Within r2SCAN+rVV10, Rb4Ce3TbS8 (rubidium cerium terbium sulfide) [R-3m] is found to have a volume of 29.0 Å³ per atom. Sr2Ir3PdGa4 [P-4m2] was studied in DFT (r2SCAN), where its nearest neighbours (Ir–Ga) equals 2.52 Å, its nearest neighbours (Pd–Ga) equals 2.52 Å and its nearest neighbours (Sr–Ga) equals 3.30 Å. Within DFT (r2SCAN), the Ta-Nb-Rh compound Ta2NbRh3 [P4/mmm] is found to have an electrons per atom (filled shells, Ta 5d) of 3.8, a band centre from the Fermi level (filled shells, Ta 5d) of -2.69 eV, an electrons per atom (filled shells, Nb 4d) of 4.2, a band centre from the Fermi level (filled shells, Nb 4d) of -2.42 eV, an electrons per atom (filled shells, Rh 4d) of 8.2 and a band centre from the Fermi level (filled shells, Rh 4d) of -3.11 eV. W2CoIr9 [P4/mmm] was studied in DFT (r2SCAN), where its field gradient Vzz (W) equals 1.02 ×10²¹ V/m², its field gradient's asymmetry (W) equals 0.23, its field gradient Vzz (Co) equals 5.73 ×10²¹ V/m², its field gradient's asymmetry (Co) equals 0.31, its quadrupole coupling size (Co) equals 58.2 MHz and its highest NQR line (Co) equals 12.4 MHz. LaVO2(IO3)4·H2O [P21] was studied in DFT (r2SCAN), where its nearest neighbours (H–O) equals 0.98 Å, its nearest neighbours (V–O) equals 1.64 Å, its nearest neighbours (I–O) equals 1.79 Å and its nearest neighbours (La–O) equals 2.41 Å. Y6NpO12 (yttrium neptunium oxide) [R-3] was studied in DFT (r2SCAN), where its energy above hull equals 0.0 meV/atom, its cohesive energy equals 7.11 eV/atom, its density equals 6.00 g/cm³ and its formation energy with spin-orbit coupling equals -3.800 eV/atom. Rb2ScSi4O10F [P21/m] was studied in r2SCAN shifted to the HSE06 gap, where its refractive index at long wavelengths equals 1.57, its electronic permittivity equals 2.45, its refractive index at 589 nm equals 1.58, its birefringence at long wavelengths equals 0.031, its birefringence at 589 nm equals 0.034 and its Abbe number equals 70. the Ca-Ni-Ga compound Ca2NiGa3 [P63/mmc] was studied in DFT (r2SCAN), where its bulk modulus equals 68 GPa. Within DFT (r2SCAN), the Ti-Ni-Pt compound Ti6Ni5Pt [P-1] is found to have a nearest neighbours (Ti–Ni) of 2.38 Å, a nearest neighbours (Ti–Ti) of 2.63 Å and a nearest neighbours (Ti–Pt) of 2.64 Å. Within r2SCAN+U, BaLaFeTiO6 [F-43m] is found to have a density of 6.34 g/cm³. Within DFT (r2SCAN), IrPdB (iridium palladium boride) [P21/m] is found to have a volume of 12.5 Å³ per atom. As measured, IrPdB (Fdd2) has a volume of 12.26 Å³/atom (diffraction). Within r2SCAN+rVV10, FrMnTe2 [C2/c] is found to have a states at Fermi level with spin-orbit coupling of 0.34 per eV per atom. Within r2SCAN+rVV10, the Ba-Mg-Pd-Bi compound Ba2MgPd4Bi3 [P-4m2] is found to have a plasma frequency of 3.63 eV, a rms Fermi velocity of 5.06 ×10⁵ m/s, a resistivity times mean free path of 20.5 ×10⁻¹⁶ Ω m², a lowest plasma frequency of 2.28 eV, a highest plasma frequency of 4.14 eV and a resistivity times mean free path along best axis of 15.9 ×10⁻¹⁶ Ω m². Within r2SCAN+rVV10, C6H8CoO4 [P2/c] is found to have an elastic constant (C11) of 42.8 GPa, an elastic constant (C12) of 17.6 GPa, an elastic constant (C13) of 20.0 GPa, an elastic constant (C22) of 35.2 GPa, an elastic constant (C23) of 7.0 GPa and an elastic constant (C33) of 31.4 GPa. Within r2SCAN+U, Na4NiCo3O8 (sodium nickel cobalt oxide) [R-3m] is found to have an energy of formation of -1.48 eV per atom. Within DFT (r2SCAN), La2Co4Ge3P [P4mm] is found to have an energy of formation of -0.65 eV per atom.